We ran DFT-r2SCAN on cubic Cr4GeSe8 in F-43m, no. 216 and found that its volume is 22.2 Å³ per atom.

When triclinic C17H19MnO2 in P-1, no. 2 is calculated with r²SCAN+rVV10, the volume is 8.6 Å³ per atom.

When Rb2NaLuCl6 in Fm-3m is calculated with r²SCAN+rVV10, the volume is 28.4 Å³ per atom.

When rhombohedral Y4Pd3 in R-3m, no. 166 is calculated with DFT-r2SCAN, the volume is 24.0 Å³ per atom.

When LaAgAu2Al2 in P-3m1 is calculated with DFT-r2SCAN, the volume is 20.5 Å³ per atom.

When tetragonal Zr2VFe5B2 in P4/mbm, no. 127 is calculated with DFT-r2SCAN, the volume is 11.8 Å³ per atom.

We ran DFT-r2SCAN on orthorhombic YZrTi in Pmmn, no. 59 and found that its volume is 24.1 Å³ per atom.

We ran DFT-r2SCAN on cubic ZrAu2Zn in Fm-3m, no. 225 and found that its volume is 17.8 Å³ per atom.

When orthorhombic Ca2CuSi in Amm2, no. 38 is calculated with DFT-r2SCAN, the volume is 24.1 Å³ per atom.

When trigonal YSc3Ni8 in P3m1, no. 156 is calculated with DFT-r2SCAN, the volume is 13.9 Å³ per atom.

We ran r²SCAN+rVV10 on Cs2Hg2GeBr4 in I4/mmm and found that its volume is 32.9 Å³ per atom.

When tetragonal AgZnIn in P4/nmm, no. 129 is calculated with DFT-r2SCAN, the volume is 19.2 Å³ per atom.

When Ni5Rh2 in C2/c is calculated with DFT-r2SCAN, the volume is 11.7 Å³ per atom.

We ran DFT-r2SCAN on monoclinic Mn2TiSe4 in Cm, no. 8 and found that its volume is 21.1 Å³ per atom.

When monoclinic Fe2Ni2Pd3 in C2/m, no. 12 is calculated with DFT-r2SCAN, the volume is 13.1 Å³ per atom.

Experiment gives C6H2CaO4S (Pbcm) a volume of 11.92 Å³/atom (293 K, diffraction). When C6H2CaO4S in Pbcm is calculated with r²SCAN+rVV10, the volume is 11.7 Å³ per atom.